cinnabar mercury telluride, (10-10) surface, t_film = 9.6 Å | PBEsol+D3(BJ) | electron affinity: 3.91 eV [measured: HgTe (F-43m): electron affinity 5.5 eV]
1T-hafnium disulfide (P-3m1), ultrathin sheet, 1-layer | DFT (LDA) | electron affinity: 5.41 eV
Al2O3 (R3m), (11-20) surface, 9.0 Å film | DFT-r2SCAN | electron affinity: 2.83 eV [measured: Al2O3 (phase not stated): electron affinity 1 eV]
silver bifluoride (AgHF2) (R-3m), (10-10) surface, t_film = 7.8 Å | PBE+D4 | electron affinity: 5.49 eV
BaBiS2F, ultrathin sheet | DFT-PBEsol | electron affinity: 4.43 eV
gallium phosphide (GaP), (110) surface, t_film = 5.8 Å | revPBE | electron affinity: 4.84 eV [measured: electron affinity 3.74 eV ((110) face, photoemission ionisation energy less the band gap)]
Sn3V2O8 (C2), ultrathin sheet, 1-layer | LDA+U | electron affinity: 3.46 eV
hexagonal yttria (P-3m1), (0001) surface, t_film = 5.8 Å | BLYP | electron affinity: 2.18 eV [measured: Y2O3 (Ia-3): electron affinity 1.84 eV]
SnBiSbSe4 (R3m), ultrathin sheet, 1-layer | PBE0 (remark: doubtful) | electron affinity: 4.66 eV
CdZn2S2Se (Imm2), (100) surface, 5.9 Å film | DFT-PBEsol | electron affinity: 3.87 eV
In5P3Bi2 (I-4m2), (100) surface, t_film = 8.8 Å | revPBE | electron affinity: 3.79 eV
ZrSSe (C2/m), ultrathin sheet, 1-layer | DFT-PBE | electron affinity: 5.25 eV